DFT results

| formula | symmetry | theory | result | experiment |
|---|---|---|---|---|
| orthorhombic PdAuGa3 intermetallic | Immm | r²SCAN | DOS at the Fermi level 0.31 per eV per atom | - |
| ErMo(CN)8·4H2O | P4/nmm | r²SCAN+rVV10 | n-type DOS effective mass 10 m0; conduction-band effective DOS at 300 K 8.1e+20 per cm³; spacing of the two lowest conduction bands in the spin channel of the CBM 2.44 eV; effective mass of a hole (m*h) 20 m0; valence-band density-of-states effective mass 11 m0; effective density of states in the valence band at 300 K 8.6e+20 per cm³ | - |
| cubic manganese palladium sulfide (Mn2PdS4) | Fd-3m | r²SCAN | ΔHf -0.7 eV atom⁻¹ | - |
| hexagonal UHBr2 | P6_3/mmc | r²SCAN+rVV10 | energy offset ΔE to the next same-spin valence band 0.00 eV | - |
| monoclinic Ba5Ru2O9(O2) | C2/c | r²SCAN | effective mass of electrons 5.90 m0 | - |
| orthorhombic lithium cobalt iron oxide (LiCoFeO4) | Imma | r²SCAN+U | ΔHf -1.5 eV atom⁻¹ | - |
| rhombohedral ordered In0.5Al0.5F3 | R-3 | HSE | calculated electronic band gap 7.7 eV | - |
| tetragonal lithium tantalum oxide (Li3TaO4) | I4/mmm | r²SCAN | hydrostatic pressure coefficient of the energy gap -8.9 meV/GPa; calculated hydrostatic deformation potential of the gap (dE_g/dlnV) 0.85 eV; calculated dE_g^dir/d ln V -0.02 eV; bulk modulus 95.2 GPa | - |
| LaZn3Ge2 | C2/m | r²SCAN | R at λ = 450 nm 56 %; R at λ = 550 nm 55 %; R at λ = 633 nm 59 %; R at λ = 650 nm 59 % | - |
| monoclinic rubidium scandium uranium telluride (Rb3Sc2UTe6) | C2/m | HSE | calculated direct band gap 1.26 eV | - |
| triclinic BaAg2CuV2O8 | P-1 | r²SCAN | B/G 3.37; longitudinal sound velocity 4.34 km s⁻¹; shear wave velocity 2.00 km s⁻¹; vm 2.26 km s⁻¹; θ_Debye 281 K; minimum lattice thermal conductivity κ_min 0.81 W/(m·K) | - |
| orthorhombic Pd2Pt3Ga8 intermetallic | Cmmm | r²SCAN | ε2^inter(3 eV) 12; ε2^inter(5 eV) 6.0 | - |
| Ta4W3Mo | Pmmm | r²SCAN | calculated electronic band gap 0.0 eV | - |
| triclinic AuAsTe | P-1 | HSE | calculated electronic band gap 0.0 eV | - |
| orthorhombic C4H4Br2O2 | Pbca | r²SCAN+rVV10 shifted to the HSE06 gap | long-wavelength limit of the optical refractive index n∞ 1.73; high-frequency dielectric constant 2.99; refractive index at a wavelength of 589 nm 1.76; long-wavelength birefringence 0.143; optical anisotropy Δn (589 nm) 0.154; Abbe number Vd 35 | - |
| cubic perovskite CsYbF3 | - | r²SCAN | real part of the dielectric function at 633 nm 3.6; imaginary part of the dielectric constant at a wavelength of 633 nm 1.3 | - |
| monoclinic C8H5F | P2_1 | r²SCAN+rVV10 | B/G 2.85; longitudinal sound velocity 3.35 km s⁻¹; shear wave velocity 1.64 km s⁻¹; vm 1.84 km s⁻¹; θ_Debye 251 K; minimum lattice thermal conductivity κ_min 0.77 W/(m·K) | - |
| triclinic C20H24Mo2N2O8 | P-1 | r²SCAN+rVV10 shifted to the HSE06 gap | real part of the refractive index at 589 nm with the electric field 28° off the b axis 1.77; refractive index at 589 nm at 26° to the c axis 1.89; refractive index at 589 nm for light polarized at 57° to a 2.26 | - |
| Tl6SI4 | P4/mnc | r²SCAN+rVV10 | n-type DOS effective mass 0.34 m0; conduction-band effective DOS at 300 K 4.9e+18 per cm³; spacing of the two lowest CBs 0.22 eV; effective mass of a hole (m*h) 0.40 m0; valence-band density-of-states effective mass 0.44 m0; effective density of states in the valence band at 300 K 7.2e+18 per cm³ | - |
| tetragonal Ba3GeO | I4/mcm | HSE | calculated direct band gap 0.32 eV; bandgap calculated with spin–orbit coupling (SOC) 0.28 eV; calculated direct band gap with SOC 0.28 eV | Ba3GeO (Pnma): optical gap = 0.58 eV (at an unstated temperature, by diffuse reflectance, on a polycrystal); Ba3GeO (orthorhombic inverse perovskite, Pnma): band gap = 0.58 eV (ceramic, 300 K, diffuse reflectance) |
| orthorhombic samarium cobalt germanide (SmCoGe2) | Cmcm | r²SCAN | main component Vzz of the EFG tensor at Co 0.60 ×10²¹ V/m²; (Vxx − Vyy)/Vzz at the Co site 0.80; magnitude of CQ(Co) 6.08 MHz; highest zero-field quadrupole resonance frequency of the Co nuclei 1.22 MHz | - |
| (NH4)2CuF4·2H2O | C2/c | r²SCAN+rVV10 shifted to the HSE06 gap | long-wavelength limit of the optical refractive index n∞ 1.44; high-frequency dielectric constant 2.06; refractive index at a wavelength of 589 nm 1.44; long-wavelength birefringence 0.038; optical anisotropy Δn (589 nm) 0.040; Abbe number Vd 90 | - |
| trigonal Ac2AsH2I | P-3m1 | r²SCAN shifted to the HSE06 gap | ordinary refractive index at 589 nm 2.99; refractive index at 589 nm for light polarized along c 2.97 | - |
| orthorhombic TlRa2Cu2CmO7 | Pmm2 | r²SCAN | bandgap calculated with spin–orbit coupling (SOC) 0.00 eV | - |